ScInN2, (110) film, about 9 Å thick ({100} on the underlying cubic axes); DFT-PBE; ionization energy: 3.76 eV
IIn2Sb [P6_3mc], nanosheet, 3 layers; DFT-r2SCAN (remark: doubtful); ionization energy: 3.84 eV
rock salt CaS, (110) surface plane, 10.0 Å film; DFT-r2SCAN; ionization energy: 4.49 eV
Cu3In2O6Sc [C2/m], (010) surface plane, 14.8 Å film; DFT-PBEsol; ionization energy: 4.39 eV
InP, (110) surface plane, 4.2 Å film; HSE06@PBE; ionization energy: 5.81 eV; vs measured: ionisation energy 5.85 eV ((110) face, photoemission)
9R-SZn, (11-20) surface plane, 5.8 Å film; DFT-HSE06; ionization energy: 6.90 eV; vs measured: SZn (phase not stated): ionisation energy 7.5 eV (photothreshold)
CdSnTe4Tl2 [I-42m], (100) surface plane, 8.7 Å film; DFT-PBE; ionization energy: 5.41 eV
Nb2O5 [P2_1/m], nanosheet, 2 layers; PBE+D2; ionization energy: 9.26 eV; vs measured: Nb2O5 (phase not stated): ionisation energy 7.79 eV